{"formula": "Ruddlesden–Popper Co2Sr3O5Cl2", "case": "biaxial ε∥ = +1%, (001) plane", "xc": "DFT-PBEsol", "cell volume per atom [Å³/atom]": 14.6, "measured": "unstrained Co2Sr3O5Cl2 (I4/mmm): volume = 15.33 Å³/atom (diffraction)"}
{"formula": "Sr2RuSnO6", "sg": "I4/m", "xc": "DFT-PBE", "remark": "not the ground state", "cell volume per atom [Å³/atom]": 13.2}
{"formula": "Ga2InLuO6", "sg": "Cm", "xc": "revPBE", "cell volume per atom [Å³/atom]": 12.6}
{"formula": "Al3PAsSb", "sg": "Cm", "xc": "DFT-PBEsol", "cell volume per atom [Å³/atom]": 23.9}
{"formula": "ordered Sn0.25Si0.75O2", "sg": "Immm", "case": "biaxial ε∥ = -3%, (010) plane", "xc": "DFT-PBE", "cell volume per atom [Å³/atom]": 8.7}
{"formula": "Ba2Nb2O7", "sg": "Cmc21", "xc": "SevenNet-l3i5 (machine-learned potential)", "cell volume per atom [Å³/atom]": 16.0}
{"formula": "Mo2NbN3", "sg": "P-3m1", "xc": "DFT (r2SCAN)", "cell volume per atom [Å³/atom]": 10.3}
{"formula": "Zn2MgO3", "sg": "R3", "case": "biaxial ε∥ = +2.4%, (0001) plane", "xc": "DFT-PBEsol", "cell volume per atom [Å³/atom]": 12.1}